DFT results

Crystal & Space group & System & Functional & Remark & Result & expt. \\
\hline
Y$_{8}$AsP$_{3}$Sb$_{4}$ & I4/mmm, no. 139 & - & hybrid DFT (HSE06) & - & density of states within about 0.4 eV of the Fermi level 0.078 states/eV per atom & - \\
cadmium germanium phosphide chalcopyrite & - & +2.4% biaxial strain in the (110) plane & LAK & - & volume 24.3 Å³/atom & unstrained CdGeP2 (I-42d): volume 22.15 Å³/atom (diffraction) \\
Ca2Ni6SnC & R-3m & - & MACE-MPA-0 (machine-learned potential) & - & lowest optical phonon at the zone centre (negative if imaginary) 72.13 cm⁻¹ & - \\
PTO (PbTiO$_{3}$) & R3c, no. 161 & - & WC & - & volume 12.3 Å³/atom & PbTiO3 (P4mm): volume 12.63 Å³/atom (diffraction) \\
Ir$_{3}$WO$_{8}$ & Immm, no. 71 & - & DFT (LDA) & doubtful: it includes the strain energy of another functional's geometry & formation energy -1.54 eV/atom & - \\
WMo2Si2C5 & R3m & - & DFT-PBEsol & - & density of states within about 0.2 eV of the Fermi level 0.458 states/eV per atom & - \\
Nb2PtCo3 & R-3m & +2% uniaxial strain along [1-100] & hybrid DFT (HSE06) & - & calculated band gap 0.00 eV & - \\
FeAu & P4/mmm & - & GAM & - & density of states within about 0.2 eV of the Fermi level 0.964 states/eV per atom; spin polarisation near the Fermi level -71.15 %; largest spin moment on one atom 3.151 μB & FeAu (P4/mmm): ordered moment 2.5 μB (film, for Fe) \\
RuPtCuAl$_{3}$ & Cmmm, no. 65 & - & DFT (r2SCAN) & - & density of states within about 0.4 eV of the Fermi level 0.291 states/eV per atom & - \\
SrHfSn2O6 & F-43m & - & DFT (LDA) & doubtful & electron effective mass 0.36 m_e & - \\
Y$_{2}$CoRu$_{2}$ & Immm, no. 71 & - & HSE12 & - & density of states within about 0.2 eV of the Fermi level 0.327 states/eV per atom; spin polarisation near the Fermi level -12.14 %; largest spin moment on one atom 2.147 μB & - \\
BaCaCuZn4Ge3 & P-4m2 & +1.5% biaxial strain in the (001) plane & DFT (r2SCAN) & - & lattice constant a 4.340 Å; lattice constant c 21.25 Å; density 5.977 g/cm³; mean distance to the nearest neighbour 2.689 Å; shortest distance from Zn to its first shell of neighbours 2.444 Å; longest distance from Zn to its first shell of neighbours 2.690 Å & - \\